Calculated properties

revPBE+D3 run on rutile SnO₂, P = 8 GPa finished: mean electron mass = 0.16 electron masses [experimental value: SnO2 (P42/mnm) at ambient pressure: electron mass = 0.3 m_e (density-of-states)]
PBE run on B4 ZnO, (0001)-plane biaxial strain: +2% finished: mean electron mass = 0.13 electron masses [experimental value: unstrained ZnO (wurtzite, P63mc): electron mass = 0.28 m_e (isotropic)]
r2SCAN run on γ-CuI (F-43m) finished: mean electron mass = 0.18 electron masses [experimental value: electron mass = 0.3 m_e (from emission band temperature shift, exciton-electron collision emission)]
PW91 run on w-AlN, (0001)-plane biaxial strain: -2.25% finished: mean electron mass = 0.32 electron masses
WC run on CaTa₂O₆ (P3̄1m) finished: mean electron mass = 1.32 electron masses
revPBE+D3(BJ) run on ordered Mg₀.₅Hg₀.₅S (P4̄m2) finished: mean electron mass = 0.18 electron masses
PBE run on cubic ZnTe, (110)-plane biaxial strain: -1% finished: mean electron mass = 0.09 electron masses [experimental value: unstrained ZnTe (F-43m): electron mass = 0.13 m_e]
GLLB-SC run on NaNCO (R3m), (0001)-plane biaxial strain: +2% finished: mean electron mass = 0.68 electron masses
GLLB-SC run on β-Li₃Sb, -0.8% uniaxial strain parallel to [110] (remark: doubtful: the result may have an error that comes from the set-up or the analysis) finished: mean electron mass = 0.36 electron masses
PBEsol run on BeZnS2 (P-4m2) finished: mean electron mass = 0.40 electron masses
PBE run on ordered Cs₀.₇₅K₀.₂₅I (Pm3̄m) finished: mean electron mass = 0.37 electron masses
WC run on CaMg₂Sb₂ (P3̄m1), biaxially strained by -1.5% in the (0001) plane, cell otherwise fixed finished: mean electron mass = 0.30 electron masses